We ran PBEsol on ThCo2H6 in P6/mmm and found that its V/N is 7.6 Å³/atom.
In the lab, CuInSe2 (I-42d) shows a density of 5.75 g/cm³ and a cohesive energy of 3.239 eV per atom (heat of atomization). When copper indium diselenide in P3m1 (without spin polarization) is calculated with r2SCAN, the ρ is 6.26 g cm⁻³, the cohesive energy is 3.29 eV per atom and the D(EF) is 0.051 per eV per atom.
We ran r2SCAN on Li2ZnSiS4 in I-4 and found that its me* is 0.52 m_e.
When BiInTe3 in R-3m is calculated with r²SCAN+rVV10, the magnetic moment per atom is 0.00 μB per atom.
Measurements on BAs (F-43m) find a band gap of 1.82 eV (cubic (zinc blende), single crystal, 300 K, UV-visible absorption). When cubic boron arsenide in F-43m is calculated with HSE06, the theoretical band gap is 1.82 eV.
We ran PBEsol, quasi-harmonic to first order on HfZr5 in P-62m and found that its PBEsol coefficient of linear thermal expansion (CLTE) at 300 K, averaged over the three axes is 6.0 ppm/K, its mean linear CTE (300–1000 K, PBEsol) is 6.3 ppm/K, its average Grüneisen parameter at 300 K (PBEsol) is 0.98 and its PBEsol thermal pressure coefficient at 300 K is 1.82 MPa/K.
In the lab, NH4F (P63mc) shows a volume of 10.17 Å³/atom (diffraction). We ran r²SCAN+rVV10 on ammonium fluoride-I and found that its V/N is 10.0 Å³/atom.
When Mg5CuHg3 in P-62m is calculated with r2SCAN, the ρ is 7.41 g cm⁻³, the cohesive energy is 1.65 eV per atom and the D(EF) is 0.287 per eV per atom.